First-principles data

crystal; space group; system; theory; remark; result; lab value
LiMg₂Mn₃O₈; R3m; -3.6% biaxial strain in the (0001) plane; DFT (PBEsol); doubtful: the average over energy may be far from the value at the Fermi level itself, and can even change the other way; spin polarisation near the Fermi level -97.87 %; -
KCaZrTaO₆; F4̄3m; at 8 GPa; r2SCAN meta-GGA; -; calculated band gap 3.3 eV; -
AlBN₂; Amm2; at 3 GPa; optB88-vdW; -; hole mass (harmonic mean over directions) 1.121 m_e; -
stannous sulfate; Pnma; -; rVV10; -; "lattice constant a 8.583 Å; lattice constant b 5.475 Å; lattice constant c 7.073 Å; density 4.292 g/cm³; mean distance to the nearest neighbour 1.647 Å; shortest distance from O to its first shell of neighbours 1.481 Å"; a = 8.799, b = 5.319, c = 7.115 Å (diffraction, on the paper's own axes), density 4.18 g/cm³ (293 K)